Simulation summary

ScTi2Nb3Mo3Ga3 (Cmm2) / MS-PBEl / electronic DOS in a window of about ±0.4 eV centered on the Fermi energy 0.552 states/eV per atom / enthalpy of mixing ΔH_mix from the P4mm end members TiNbMoGa and ScNbMoGa 7.745 meV atom⁻¹
Sr2IrZn (Amm2) / PET-MAD-S 1.6 (machine-learned potential) / formation energy from the elements -0.32 eV atom⁻¹
CaNiZn4 (P-6m2), on the lattice of CaNiCu4 / optPBE-vdW / theoretical bandgap energy 0.00 eV
BaSrAl2Ga2O8 (P-3) / rMS-RPBEl (remark: doubtful: the cell and its end members may not have kept one structure) / enthalpy of mixing ΔH_mix from the P-31m end members BaSrAl4O8 and BaSrGa4O8 1.374 meV atom⁻¹
NbAgNi4 (F-43m) / HSEsol / B_0 230 GPa
VRuO4 (Cmmm), with the lattice vectors of TaRuO4 / mBEEF / net magnetic moment μ 0.48 μ_B/atom
AcCuF6 (C2/m) / HISS / average volume per atom 12.6 Å3/atom
TlBiS2 (R3m) / AFQMC / cohesive energy 3.221 eV atom⁻¹
CaReF6 (R-3), biaxially strained by -1% in the (11-20) plane / PBEsol / max. atomic spin moment m_s 1.701 μB / energy relative to the unstrained structure 0.371 meV atom⁻¹ / mean in-plane normal stress in the tension-positive convention -0.305 GPa
TaNb2Pd6Al3 (Cmmm) / PET-OMAD-S (machine-learned potential) / average volume per atom 14.9 Å3/atom
SrMoF6 (P312) / PET-OMat-S (machine-learned potential) / frequency of the lowest Γ-point optical mode (negative values denote imaginary frequencies) 57.84 cm^-1
wurtzite AlSb (P63mc) / PBEsol / frequency of the lowest Γ-point optical mode (negative values denote imaginary frequencies) 44.35 cm^-1 / mean κ_lat (T = 300 K) 33.00 W/(m K) / basal-plane (⊥ c) lattice thermal conductivity at room temperature 33.07 W/(m K) / c-axis lattice thermal conductivity at room temperature 32.86 W/(m K) / average κ_L at room temperature (isotopically pure) 33.65 W/(m K) [experiment: AlSb (F-43m): thermal conductivity = 57 W/(m K) (300 K, handbook value), thermal conductivity = 0.57 W/(cm K) (300 K, lattice part)]